Simulation summary

LuSBr [Pmmn] by rVV10 → formation energy per atom -2.16 eV per atom
barium hexafluoroplumbate (BaPbF₆) [R3̄m] by r2SCAN meta-GGA → lowest q = 0 optical phonon frequency ν_opt (minus sign if imaginary) -63.77 cm⁻¹, relative permittivity εr (electronic contribution, averaged over directions) 2.502, long-wavelength index of refraction (isotropic average) 1.582, optical birefringence (extraordinary minus ordinary) 0.058
Cd₅HgS₆ [P31m] by DFT-LDA (remark: doubtful: it includes the strain energy of another functional's geometry) → formation energy per atom -0.59 eV per atom
Pb4MgS5 [R-3m], at 2 GPa by HISS → lowest q = 0 optical phonon frequency ν_opt (minus sign if imaginary) 34.61 cm⁻¹
Pb₄SnTe₅ [C2/m] by DFT (PBEsol) → Debye temperature ΘD from the average sound velocity 193.0 K
Pb2CdI6 [P-31m], -2.25% biaxial strain in the (0001) plane by rVV10 → average volume per atom 40.1 Å³ per atom
NiAu2Sn2 [P-6m2] by DFT-LDA (remark: doubtful: it includes the strain energy of another functional's geometry) → formation energy per atom -0.15 eV per atom
Sn2PbSi [I-42d], -1% uniaxial strain along [110] by r2SCAN meta-GGA → lowest q = 0 optical phonon frequency ν_opt (minus sign if imaginary) 34.26 cm⁻¹
ZrSi₅N₈ [R3̄m] by MS1 → average volume per atom 9.3 Å³ per atom
Rb₂Sb₂STe₂Se [P1] by DFT-LDA (remark: doubtful: it includes the strain energy of another functional's geometry) → formation energy per atom -0.55 eV per atom
Zn₂Cd₂STe₃ [C2] by rev-vdW-DF2 (remark: doubtful: it includes the strain energy of another functional's geometry) → formation energy per atom -0.48 eV per atom
NbFeNiSi₂ [I4̄m2] by r2SCAN meta-GGA → density of states within about 0.2 eV of the Fermi energy 0.522 states/eV per atom
ordered AlP₀.₅Sb₀.₅ [Pmc2₁] by r2SCAN+D3(BJ)-ATM (remark: doubtful) → static k value 10.8
NaAgGa₂S₄ [I4̄] by MACE-MPA-0+D3(BJ) (machine-learned potential) → G_VRH 15.61 GPa, VRH-averaged elastic modulus E 42.50 GPa, elastic tensor component C11 85.62 GPa, elastic tensor component C12 47.84 GPa, elastic tensor component C13 45.77 GPa, elastic tensor component C33 47.08 GPa
fluorite-type nickel disilicide by r2SCAN+rVV10 → density of states within about 0.2 eV of the Fermi energy 0.272 states/eV per atom, mean magnitude of the group velocity on the Fermi surface 6.597 10⁵ m/s, free-carrier plasma energy averaged over all directions 5.322 eV, ρ0λ averaged over transport directions 13.90 10⁻¹⁶ Ω m²; vs experimental value: plasma energy = 4.6 eV (Drude fit to optical constants)
B₃NP₂ [Imm2] by DD-RSH-CAM → computed bandgap energy 1.52 eV